DFT results

r²SCAN+rVV10 gives Au(100) (Fm-3m) grown on CoCr2O4(100) (Fd-3m) a shortest distance across of 2.21 Å and an interface dipole of -0.153 eV.
r²SCAN+rVV10 predicts that PdCoO2(01-12) (R-3m) grown on CdTe(100) (F-43m) has a shortest distance across of 2.24 Å and an interface dipole of -0.359 eV.
r²SCAN+rVV10 gives Ir2P(100) (Fm-3m) grown on WO3(001) (P4/nmm) a shortest distance across of 1.99 Å and an interface dipole of -1.30 eV.
r²SCAN+rVV10 predicts that WB(001) (I4_1/amd) grown on Rh(100) (Fm-3m) has a work of separation of 5.22 J/m², a shortest distance across of 2.01 Å and a contact potential of -0.502 eV.
r²SCAN+rVV10 gives Im-3m Ta(111) on P63mc CdS(10-10) a shortest distance across of 2.41 Å and an interface dipole of -0.521 eV.
r²SCAN+rVV10 with HSE06 band edges gives AlAs(110) (F-43m) on GeO2(10-10) (P3_121) a valence offset (film less substrate) of 2.96 eV and a conduction offset (film less substrate) of -0.495 eV.
DFT (r2SCAN) predicts that Y4GaN3 (#194) has a mass that the first step takes up as Cu of 13.6 %.
r²SCAN+rVV10 predicts that Ni3P(100) (I-4) grown on CsH(100) (Fm-3m), lattice match 2 has a shortest distance across of 1.58 Å and an interface dipole of 4.04 eV.
r²SCAN+rVV10 with HSE06 band edges gives P-6m2 GaSe(0001) on P-3m1 MgBr2(0001) a valence offset (film less substrate) of 2.50 eV and a conduction offset (film less substrate) of -1.18 eV.
r²SCAN+rVV10 with HSE06 band edges gives ZnV2O6(10-1) (C2/m) on Na2Te(111) (Fm-3m) a valence offset (film less substrate) of -3.03 eV and a conduction offset (film less substrate) of -2.17 eV.
r²SCAN+rVV10 predicts that NiSb(10-11) (P6_3/mmc) grown on Sr(0001) (P6_3/mmc) has a work of separation of 2.14 J/m², a shortest distance across of 2.77 Å and a contact potential of 1.63 eV.
r²SCAN+rVV10 with HSE06 band edges predicts that Cmcm NbB(010) on Cmcm InBr(010) (remark: this method failed a lab check: a barrier's change between two metals on one substrate) has an electron barrier of -0.262 eV and a hole barrier of 1.57 eV.
r²SCAN+rVV10 with HSE06 band edges predicts that Sb(0001) on NaF(001) (rock salt structure) has an electron barrier of 4.59 eV.
r²SCAN+rVV10 predicts that Ir(111) (Fm-3m) grown on BaMg2As2(0001) (P-3m1) has a shortest distance across of 2.46 Å and an interface dipole of 2.56 eV.
r²SCAN+rVV10 gives 1L HfSe2 contacted by Os(0001) a unrelaxed work of separation of 1.26 J/m², a spacing of 2.44 Å, a work function of the contact of 5.46 eV and a change of vacuum level on adding the sheet of -0.654 eV.
dielectric-dependent PBE0 predicts that GaN with a Zr0.9Ba0.1O1.9 overlayer (remark: a learned potential made the glass) has a theoretical insulator gap of 5.57 eV.
r²SCAN+rVV10 with HSE06 band edges gives an Au(001)/PbF2(111) stack an electron barrier of 2.84 eV.
r²SCAN+rVV10 predicts that Pmn21 AgCd2GaS4(010) on R-3m KErS2(0001) has a work of separation of 0.342 J/m², a shortest distance across of 3.29 Å and an interface dipole of 2.43 eV.
r²SCAN+rVV10 gives YSi(111) (Cmcm) grown on NdSb(100) (Fm-3m) a work of separation of 1.35 J/m², a shortest distance across of 2.97 Å and a contact potential of -0.317 eV.
r²SCAN+rVV10 gives InBr(111) (Cmcm) grown on Ta3N5(001) (Cmcm) a work of separation of 1.05 J/m², a shortest distance across of 2.42 Å and an interface dipole of 1.16 eV.
r²SCAN+rVV10 with HSE06 band edges gives BeO2H2(001) (P2_12_12_1) on BeO(11-20) (P6_3mc) a valence offset (film less substrate) of 0.344 eV and a conduction offset (film less substrate) of -1.65 eV.
hybrid DFT (HSE06) predicts that Pb2CrO5 (C2/m) has a theoretical band gap of 2.47 eV. In experiments on Pb2CrO5 (C2/m), the band gap is 2.2 eV (film, spectral photoconductivity).
r²SCAN+rVV10 predicts that KYS2(0001) (R-3m) grown on ThO2(111) (Fm-3m) has a work of separation of 0.235 J/m², a shortest distance across of 2.86 Å and an interface dipole of -0.152 eV.
r²SCAN+rVV10 predicts that P63/m Si3N4(11-20) on Pm-3m CsAu(110) has a work of separation of 1.58 J/m², a shortest distance across of 2.07 Å and an interface dipole of 5.59 eV.